First-principles data

Compound  Space group  expt.  Method  Remark  Result
argyrodite-type Ag8SiS6  #33  volume = 19.59 Å³/atom (diffraction)  RPBE  it relaxed far from the starting structure  volume 22.0 Å³ per atom
pyrite-type cobalt diselenide  -  Debye temperature = 345 K (calorimetric, low-temperature specific heat)  r²SCAN  -  longitudinal speed of sound 4.86 km/s; transverse speed of sound 2.81 km/s; Debye temperature 361 K
α-niobium(IV) oxide  -  -  revPBE+D3  of the electrons alone, at long wavelengths  refractive index 3.54; birefringence 0.256
Ba3P3O10Cl  #29  -  r2SCANh  -  formation energy -2.98 eV per atom
Na2SrGeS4  #161  -  r²SCAN  -  cohesive energy 3.84 eV per atom
Ba2YTaO6  Fm-3m  -  HSE06, corrected for spin-orbit coupling  -  formation energy -3.29 eV per atom
Cs2CdGe3S8  #19  volume = 28.32 Å³/atom (293 K, diffraction)  PBE  -  volume 32.0 Å³ per atom
NaB15  #74  volume = 7.92 Å³/atom (diffraction)  HSE06  -  volume 7.8 Å³ per atom